Calculated properties

We ran HSEsol on an atomically thin sheet of SnPtS2TeSe and found that its ionization energy is 5.44 eV.
We ran DFT-r2SCAN on an atomically thin sheet of InS (space group P6_3/mmc) (3 layers) and found that its ionization energy is 6.24 eV.
When a (11-20)-oriented Li4CdP2 surface (space group R-3m) (8.7 Å film) is calculated with BLYP, the ionization energy is 3.70 eV.
When a thin (110)-oriented layer of MgZnO2 (about 8 Å thick ({100} on the underlying cubic axes)) is calculated with DFT-PBEsol, the ionization energy is 4.57 eV.
When an atomically thin sheet of beta-GaSe (space group P6_3/mmc) (1 layer) is calculated with PBE+D3(BJ), the ionization energy is 5.86 eV. As measured, GaSe (P-6m2) has an ionisation energy of 5.4 eV (ultraviolet photoemission in ultrahigh vacuum).
We ran DFT (LDA) on a thin (001)-oriented layer of CaMoO4 (about 8 Å thick) and found that its ionization energy is 7.75 eV.
When a (010)-oriented CoP2 surface (space group P2_1/c) (11.1 Å film) is calculated with DFT-PBE, the ionization energy is 5.14 eV.
We ran HSE06+D3(BJ) on a (11-20)-oriented GaAlP2 surface (space group P3m1) (9.6 Å film) and found that its ionization energy is 6.10 eV.
When a neutral vacant Se site in a sheet of WSeTe (36-atom cell) is calculated with DFT-PBE (remark: doubtful), the ionization energy is 5.29 eV.
We ran DFT-PBEsol on a (11-20)-oriented InGaNAs surface (space group P3m1) (3.7 Å film) and found that its ionization energy is 5.37 eV.
We ran HSE06@PBE on a (100)-oriented GeSi5 surface (space group I-4m2) (3.9 Å film, hydrogen-capped) and found that its ionization energy is 5.51 eV.
We ran DFT-PBEsol on a (110)-oriented CsKS surface (space group F-43m) (8.2 Å film) and found that its ionization energy is 3.28 eV.
We ran DFT (LDA) on a (010)-oriented Ge2N2O surface (space group Cmc2_1) (5.8 Å film) and found that its ionization energy is 6.56 eV.
When a (11-20)-oriented rhombohedral perovskite BiAlO3 surface (10.7 Å film) is calculated with DFT-PBEsol, the ionization energy is 5.97 eV.
We ran r2SCAN+D3(BJ)-ATM on the (110) surface of C (space group Fd-3m) (13.8 Å film, hydrogen-capped) and found that its ionization energy is 2.99 eV.
We ran HSE06@PBE on the (110) surface of zinc-blende CdS (space group F-43m) (8.2 Å film) and found that its ionization energy is 6.66 eV. Experimentally, CdS (phase not stated) has an ionisation energy of 6.7 eV (single crystal, (110) face, 1x1 surface).
We ran DFT-HSE06 on a (010)-oriented SnGeSb2Te5 surface (space group Cm) (6.1 Å film) and found that its ionization energy is 4.57 eV.
We ran revPBE+D3(BJ) on the (110) surface of Sb2AsS2 (space group C2/m) (14.7 Å film) and found that its ionization energy is 5.08 eV.
When the (110) surface of SnGe (space group F-43m) (4.4 Å film, hydrogen-capped) is calculated with rev-vdW-DF2, the ionization energy is 5.07 eV.
We ran HSE06+D4 on a (11-20)-oriented CuInPI surface (space group R3m) (18.6 Å film) and found that its ionization energy is 5.47 eV.
When an atomically thin sheet of paralaurionite (HPbOCl) (1 layer) is calculated with PBE0@PBE, the ionization energy is 7.02 eV.
When a (010)-oriented AgBiO2 surface (space group C2/m) (8.8 Å film) is calculated with DFT-HSE06, the ionization energy is 5.21 eV.
When the (11-20) surface of BeZn2SSe2 (space group P3m1) (7.6 Å film) is calculated with DFT-r2SCAN, the ionization energy is 6.15 eV.
We ran WC on the (11-20) surface of rosiaite (PbSb2O6) (8.1 Å film) and found that its ionization energy is 7.01 eV.